Na2SrSnS4 in R3c, #161 by r2SCAN => mean Bader charge (Na) 0.86 e, mean Bader charge (Sr) 1.58 e, mean Bader charge (Sn) 1.56 e, mean Bader charge (S) -1.21 e
Zr2Cr30P19 in P-6, #174 by r2SCAN => net moment 0.00 μB per atom
Li2C2O2N8·4H2O in P-1 by r2SCAN+rVV10 => shear modulus 12.0 GPa, Young's modulus 31.7 GPa, Poisson ratio 0.32, density 1.85 g/cm³, hydrostatic bulk modulus 24.4 GPa, universal anisotropy index 5.5
Zr3Pd2Zn in P4/mmm, #123 by r2SCAN => nearest neighbours (Zr–Zn) 2.88 Å, nearest neighbours (Zr–Pd) 2.89 Å
Au3NbTe4 in P-43m, #215 by r2SCAN+rVV10 => mean electron mass 1.20 electron masses
K2Au2P2Se6 in C2/m, #12 by r2SCAN+rVV10 => elastic constant (C46) 3.2 GPa
C6H4CdN4S2 in P21/m, #11 by HSE06 => theoretical band gap 3.61 eV
Fe2PtAu in Pmmm by r2SCAN => mean Bader charge (Fe) 0.70 e, mean Bader charge (Pt) -0.79 e, mean Bader charge (Au) -0.62 e
ZrPtGa in P-62c, #190 by r2SCAN => resistivity times mean free path along worst axis 83.8 ×10⁻¹⁶ Ω m²
monoclinic indium monoselenide by r2SCAN+rVV10 => bulk modulus 31 GPa [measured: bulk modulus = 44 GPa (equation-of-state fit)]
La4InGe in C2/c, #15 by r2SCAN => volume 32.7 Å³ per atom
AgAu6Zn4 in I-42m by r2SCAN => states at the Fermi level 0.24 per eV per atom